At the HSE06 level, MgMnTe2 (I-42d) shows a calculated smallest direct band-gap energy Eg,dir of 3.32 eV and a calculated band gap in the presence of spin-orbit coupling of 3.10 eV.

As measured, Cu2ZnGeTe4 (I-42m) has a thermal conductivity of 3.8 W/(m K) (295 K, less the electrons' part, room-temperature lattice conductivity). At the HSE06 level, Cu2ZnGeTe4 (I-42m) (temperature: 300) (remark: k-mesh untested) shows a maximum directional lattice thermal conductivity κ_lat at room temperature (BTE with HSE06 force constants) of 8.68 W/m·K, a direction-averaged LTC in the isotopically pure limit at room temperature (phonon BTE at the HSE06 level) of 8.27 W/m·K, a HSE06 lattice thermal conductivity in the a direction at room temperature from the phonon BTE of 8.68 W/m·K, a κ_lat along the b axis at room temperature from the phonon Boltzmann equation in HSE06 of 8.68 W/m·K and a κL,c (300 K, BTE, HSE06) of 6.95 W/m·K.

According to r2SCAN, Cu4Ge4Sr3(017) (Immm) has a surface formation energy of 0.82 J/m2.

At the r2SCAN level, the (120) surface of Ag2HgGeSeS3 (Pmn21) (remark: perhaps lowered by a distortion) shows a surface formation energy of 0.18 J/m2.

At the r²SCAN+rVV10 level, CrLaSe3 (Pnma) shows a formation energy of -1.62 eV atom⁻¹.

At the HSE06 level, AcGaO3 (Pm-3m) shows a calculated band-gap energy of 5.03 eV.

At the r2SCAN level, FeMg5Rh6 (Immm) shows a crystal density of 7.61 g/cm^3, an energy relative to the most stable decomposition products of 4 meV atom⁻¹, an atomisation energy per atom of 4.27 eV atom⁻¹ and a N(EF) of 0.48 per eV per atom.

At the r2SCAN level, Ba2Cd6Mg (P-3m1) shows a formation energy of -0.27 eV atom⁻¹.

At the a thermal average over PBEsol's bands (fitted to HSE06's) level, AgBaHoSe3 (Cmcm) shows a hole conductivity effective mass (HSE06 bands) of 0.595 mₑ.

According to rev-vdW-DF2, I2La2S (R-3m) has a crystal density of 5.56 g/cm^3, an energy relative to the most stable decomposition products of -41 meV atom⁻¹ and a N(EF) of 0.31 per eV per atom.

According to r²SCAN+rVV10, PbSc2Te4(112) (I4_1/amd) has a surface formation energy of 0.47 J/m2.

At the DD-RSH-CAM with spin-orbit coupling level, BaGe7N10 (Pc) shows a calculated band-gap energy of 4.57 eV.

At the Boltzmann equation in r²SCAN level, GaGd3O (Pm-3m) shows a wave-like tunneling fraction of the lattice thermal conductivity at room temperature from the Boltzmann transport equation with r2SCAN of 2.17 % and a mean ratio of phonon line width to phonon frequency at room temperature (DFT-BTE, r2SCAN) of 1.70 %.

At the r2SCAN level, Cu3InO6 (Cmmm) shows a magnetic moment of 0.00 Bohr magnetons per atom.

At the r2SCAN level, Mn7Ni9(100) (I4/mmm) shows a surface formation energy of 2.28 J/m2.

At the r2SCAN level, PdSn (P63/mmc) shows a shear modulus G of 30 GPa and an elastic modulus of 84 GPa.

At the phonons alone in r²SCAN, at 300 K level, C2TiV3Zn2 (P3m1) shows an electronic mean free path ℓ at room temperature calculated with r²SCAN of 2.6 nm.

According to anisotropic Eliashberg theory in r²SCAN, Al5HfTi2 (I4/mmm) has an anisotropic Eliashberg Tc (r2SCAN) of 0.0 K.

In the lab, HfO2 (P21/c) shows a thermal conductivity of 1.14 W/(m K) (monoclinic). At the r2SCAN level, baddeleyite-type hafnium oxide shows a lattice thermal conductivity along the a axis at room temperature from the Boltzmann transport equation with r2SCAN of 12.29 W/m·K, a lattice thermal conductivity along the b axis at room temperature (BTE, r2SCAN) of 13.86 W/m·K, a c-axis lattice thermal conductivity at room temperature from the Boltzmann transport equation with r2SCAN of 10.58 W/m·K, a cutoff MFP giving half of the total lattice thermal conductivity at room temperature by the BTE with the r2SCAN meta-GGA of 38.1 nm, a lattice contribution to the thermal conductivity at room temperature (directional average, single isotope per element, r2SCAN + BTE) of 12.40 W/m·K and a four-phonon scattering rate of heat-carrying phonons normalized to their total rate at room temperature (Boltzmann equation, r2SCAN functional) of 3.5 %.

According to r2SCAN, NaSn3 (Pm-3m) has a crystal density of 6.02 g/cm^3, an energy relative to the most stable decomposition products of 105 meV atom⁻¹, an atomisation energy per atom of 2.76 eV atom⁻¹ and a N(EF) of 0.52 per eV per atom.

At the r²SCAN+U level, NbO8V3 (Pmma) shows a formation energy of -2.64 eV atom⁻¹.

At the r²SCAN+rVV10 level, GePtSe (Pca2_1) shows a calculated band-gap energy of 0.64 eV.

According to HSE06, hexagonal potassium hexafluoromanganate(IV) has a calculated band-gap energy of 5.85 eV.

At the r2SCAN level, Ge2In6O9Pt (Fm-3m) shows a phonon thermal conductivity κph in the direction where it is highest, from the Boltzmann equation with r2SCAN at room temperature of 2.08 W/m·K.